Simulation summary

LaGd2Pb9 [P-3m1] by r2SCAN -> computed bandgap 0.00 eV
CuFeB2 [No. 44] by HSE06 -> computed bandgap 0.00 eV
HgAg2GeTe4 [No. 121] by vdW-DF -> computed bandgap 0.00 eV
Hg5CdS4Te2 [No. 156], +1% uniaxial strain along [11-20] by PBEsol+D3 -> computed bandgap 0.00 eV
Cs2Na3LiAsP [Pm] by PBEsol -> computed bandgap 0.33 eV
AlTlZnSe3Te [No. 1], -1% biaxial strain in the (001) plane by GLLB-SC -> computed bandgap 1.19 eV
Ag3CaB [No. 187] by HSE06 -> computed bandgap 0.00 eV
Nb3W2 [R-3m] by HSE06 -> computed bandgap 0.00 eV
PbSrO3 [No. 12] by vdW-DF -> computed bandgap 0.54 eV [lab value: PbSrO3 (Pnma): band gap = 1.76 eV (optical)]
MnSrAs [No. 129] by HSE06+D3(BJ) (remark: not the ground state; doubtful: it relaxed to a cell whose proportions differ from the given one's by over 8%) -> computed bandgap 0.00 eV
Al2GaN3 [No. 71] by LDA (VWN) -> computed bandgap 2.55 eV [lab value: Al2GaN3 (alloy, P63mc): band gap = 4.87 eV (film, optical transmittance and reflectance)]
Hf2PdAl3 [R-3m] by HSE12s -> computed bandgap 0.00 eV
Ca4Bi2O [I4/mmm], +6.75% shear strain between [001] and [110] by HSE06 -> computed bandgap 1.27 eV
LaSr2NaS4 [No. 10] by RS-DDH+SOC -> computed bandgap 3.13 eV
HfSiO4 [No. 141] by evGW0@r²SCAN -> computed bandgap 8.17 eV [lab value: HfSiO4 (amorphous): band gap = 6.0 eV]
TaW2 [No. 63] by HSE06 -> computed bandgap 0.00 eV